First-principles data

Experimentally, Co (Fm-3m) has a volume of 11.13 Å³/atom (diffraction). With LDA, we obtain for fcc Co (initial structure: Fmmm) a volume of 10.1 Å³ per atom.
Calculations on ScGaN2 (space group C2/m) with PBE yield a volume of 10.7 Å³ per atom.
With BLYP, we obtain for orthorhombic ordered WTaSi1.5Ge0.5 (space group Pmm2) (remark: doubtful: it relaxed to a cell whose proportions differ from the given one's by over 8%) a volume of 16.7 Å³ per atom.
Calculations on LaCrAl4 (space group Pmma) with PBE yield a volume of 19.3 Å³ per atom.